Simulation summary

Compound & Symmetry & Case & Method & Result & measured \\
\hline
cubic cesium potassium telluride Cs$_3$KTe & No. 221 & - & DFT-PBE & volume 85.4 Å³ per atom & - \\
rhombohedral cobalt platinum fluoride CoPtF$_6$ & No. 148 & - & r²SCAN+U fit to orders, Monte Carlo & Curie temperature by the fit to orders 9 K & - \\
hexagonal zirconia (ZrO$_2$) & No. 194 & - & DFT-PBE & volume 27.8 Å³ per atom & ZrO2 (P21/c): volume = 11.74 Å³/atom (diffraction) \\
CsCl-type strontium sulfide & - & - & DFT-r2SCAN & volume 24.4 Å³ per atom & SrS (Fm-3m): volume = 27.14 Å³/atom (diffraction) \\
tetragonal cesium hexafluoroarsenate (CsAsF$_6$) & No. 131 & - & DFT-PBE & volume 38.7 Å³ per atom & - \\
cubic cesium thallium gallium fluoride Cs$_2$TlGaF$_6$ & No. 225 & - & DFT-HSE06 & volume 19.8 Å³ per atom & - \\
tetragonal rhodium chromium germanide Rh$_2$CrGe & No. 139 & - & DFT-r2SCAN & density 10.09 g/cm³; energy above competing phases -83 meV/atom; cohesive energy 5.01 eV/atom; states at Fermi level 0.37 per eV per atom & - \\
triclinic F$_{11}$KSb$_2$ & No. 2 & - & DFT-r2SCAN & formation energy -2.62 eV per atom & - \\
hexagonal rubidium lutetium sulfide RbLuS$_2$ & No. 194 & - & DFT-r2SCAN & density 5.16 g/cm³; energy above competing phases -196 meV/atom; cohesive energy 4.85 eV/atom & - \\
trigonal nickel indium sulfide (NiIn$_2$S$_4$) & No. 164 & - & r²SCAN+rVV10 & density 4.44 g/cm³; energy above competing phases 59 meV/atom; cohesive energy 3.85 eV/atom & NiIn2S4 (spinel, Fd-3m): density = 4.71 g/cm³ (298 K) \\
cubic rubidium potassium palladium fluoride RbKPd$_2$F$_6$ & No. 225 & - & DFT-r2SCAN & formation energy -2.13 eV per atom & - \\
CaPtH6 & F-43m & - & DFT-r2SCAN & volume 11.2 Å³ per atom & - \\
half-Heusler BeBiLi & - & - & DFT-r2SCAN & formation energy -0.04 eV per atom & - \\
tetragonal BLi$_4$N$_5$ & No. 123 & - & DFT-r2SCAN & magnetic moment 0.00 μB per atom & - \\
triclinic C$_3$HS$_5$Cl & No. 1 & element: C & DFT-r2SCAN & mean screening shift of C 1s -0.07 eV & - \\
hexagonal lutetium hafnium sulfide LuHfS$_2$ & No. 194 & - & DFT-PBE & formation energy -1.60 eV per atom & - \\